First-principles data

Compound, Symmetry, Case, experiment, Method, Energy of formation [eV/atom]
Rb2PtH4, P42/mnm, -, -, r²SCAN, -0.48
Sm2Mg3Tl, R-3m, -, -, r²SCAN, -0.24
CuNb2BS2, R3m, spin polarization neglected, -, GGA-PBE, -0.72
Tl2HfI6, Fm-3m, -, -, GGA-PBE, -0.78
Mg(ClO4)2·4H2O, C2/m, -, Mg(ClO4)2(H2O)4 (phase not stated): formation enthalpy -438.6 kcal/mol, r2SCAN+rVV10, -0.85
LiScZr2O6, Pmc21, -, -, r²SCAN, -3.49
Mg2Cu2AsP, P21/m, -, -, r²SCAN, -0.47
BaSrNiPoO6, F-43m, -, -, r2SCAN+U, -1.97
BaNi3ZnSi4, Cmcm, no spin, -, r2SCAN+rVV10, -0.43
InAlN2, Cm, -, -, r²SCAN, -0.84
K5Mn3F12, P4/m, -, -, r2SCAN+U, -3.01
BaMoF5, C2/c, -, -, GGA-PBEsol, -2.90
Hf5Ga3, P63/mcm, -, "formation enthalpy -363.2 kJ/mol (298 K, direct synthesis calorimetry)", GGA-PBE, -0.44
Sr2Pd3O4Cl2, I4/mmm, -, -, r²SCAN, -1.48
Ca3Si2P4, P21/c, -, -, r²SCAN, -1.04
KAlSi3O8, Cm, -, "KAlSi3O8 (adularia, C2/m): formation enthalpy -3954 kJ/mol (298 K)", r2SCAN0, -2.96
LaOsI, P-3m1, -, -, r2SCAN+rVV10, -0.90
Li2CeF6, P-31m, -, -, r²SCAN, -3.63
NiRuSbO6, P-421m, -, -, r2SCAN+U, -1.41
RbBiHgF6, P-6, -, -, r²SCAN, -2.38
Rb3Ca2MgBi3, Cmme, -, -, r2SCAN+rVV10, -0.79
CsCr2OS2, Pmma, -, -, r2SCAN+rVV10, -1.51
Sm4Mg13Ni4Cd3, Amm2, -, -, r²SCAN, -0.18
Li3LaO, Cmcm, -, -, r²SCAN, -1.17